* W3Mo5 (C2), +2.4% biaxial strain in the (001) plane: DFT (r2SCAN) volume 16.2 Å³ per atom
* wurtzite ZnSe, +2% (0001) biaxial strain: PET-MAD-S 1.6 (machine-learned potential) volume 23.4 Å³ per atom; vs expt.: unstrained ZnSe (P63mc): volume = 22.39 Å³/atom (diffraction)
* KLiH2Te2 (Pm), +0.8% strain applied along the [001] axis: DFT-PBE volume 29.1 Å³ per atom
* Pb3Zn2SeTe4 (C2/m), -0.8% strain applied along the [100] axis: DFT (r2SCAN) volume 32.2 Å³ per atom
* NiO (P4/nmm): DFT (LDA) volume 9.6 Å³ per atom; vs expt.: NiO (Fm-3m): volume = 9.12 Å³/atom (diffraction)
* Sc2PbZrO6 (Pmn21), +4.5% strain applied along the [100] axis: DFT-PBE volume 13.1 Å³ per atom
* ScGaGeO (R-3m): DFT (r2SCAN) volume 16.5 Å³ per atom
* Pb2HfTiO6 (P4mm): SevenNet-0 (machine-learned potential) volume 13.9 Å³ per atom
* rhombohedral BaTiO3, under 3 GPa pressure: CHGNet 0.3.0 (machine-learned potential) volume 13.1 Å³ per atom; vs expt.: BaTiO3 (R3m) at ambient pressure: volume = 12.84 Å³/atom (diffraction)
* MoPb2 (P6422), -0.75% uniaxial strain along [1-100]: DFT-PBEsol volume 21.4 Å³ per atom
* tetragonal InTe (I4/mcm): vdW-DF-C09 volume 31.6 Å³ per atom; vs expt.: InTe (Fm-3m): volume = 29.22 Å³/atom (diffraction)
* trirutile-type MgTa2O6, -1.6% strain applied along the [001] axis: DFT-PBEsol volume 11.3 Å³ per atom; vs expt.: unstrained MgTa2O6 (P42/mnm): volume = 11.38 Å³/atom (diffraction)
* VNbO4 (P21), ferromagnetic: AM05 (remark: doubtful) volume 10.9 Å³ per atom
* A15 Zr3Au, -2% (110) biaxial strain: EAM (force field) volume 22.8 Å³ per atom; vs expt.: unstrained Zr3Au (Pm-3n): volume = 20.64 Å³/atom (diffraction)
* Ge2BC2 (I4/mmm): DFT-PBE volume 12.5 Å³ per atom
* TaW6 (C2/m): EAM (force field) volume 16.1 Å³ per atom
* Mg2Si (Fm-3m): DFT-PBEsol volume 21.2 Å³ per atom; vs expt.: volume = 21.22 Å³/atom (diffraction)
* TiTaAl2 (P4/mmm): DFT-PBE volume 16.4 Å³ per atom
* In3GaTe2Se2 (Cm), -0.5% strain applied along the [100] axis: PBE+D3(BJ) volume 30.9 Å³ per atom
* Al4PAsSb2 (Cm): DFT (r2SCAN) volume 25.4 Å³ per atom
* InAl2N3 (Cm), +1.6% biaxial strain in the (100) plane: PET-OMat-S+D3(BJ) (machine-learned potential) volume 12.2 Å³ per atom
* InAlO3 (R-3c): DFT-PBEsol volume 10.0 Å³ per atom
* MnO2 (P42nm), under 8 GPa pressure: DFT (r2SCAN) volume 8.9 Å³ per atom; vs expt.: MnO2 (P42/mnm) at ambient pressure: volume = 9.25 Å³/atom (diffraction)
* NaFeMnO4 (Imma), +0.75% uniaxial strain along [001]: DFT-PBE volume 11.4 Å³ per atom
* Ir2CoNi5Si8 (Pm), +3% biaxial strain in the (001) plane: DFT-PBE volume 13.2 Å³ per atom
* Nd2CuO4-type La2PdO4, under 6 GPa pressure: DFT-PBE volume 14.4 Å³ per atom; vs expt.: La2PdO4 (I4/mmm) at ambient pressure: volume = 14.82 Å³/atom (diffraction)
* Ni3Ag2CuSn2 (Pm), +0.5% (010) biaxial strain: DFT-PBEsol volume 14.5 Å³ per atom
* FeO (Fm-3m), started as R-3m: MACE-MPA-0 (machine-learned potential) volume 11.1 Å³ per atom; vs expt.: volume = 10.12 Å³/atom (298 K, diffraction)
* KTiPI (R3m): DFT (LDA) volume 25.0 Å³ per atom
* Tl2InCl3 (Cmmm): DFT-PBEsol volume 26.5 Å³ per atom
* CaSrO4 (I422): DFT-PBE volume 12.9 Å³ per atom
* PtSn4 (Ccce): DFT (r2SCAN) volume 23.8 Å³ per atom; vs expt.: volume = 23.39 Å³/atom (diffraction)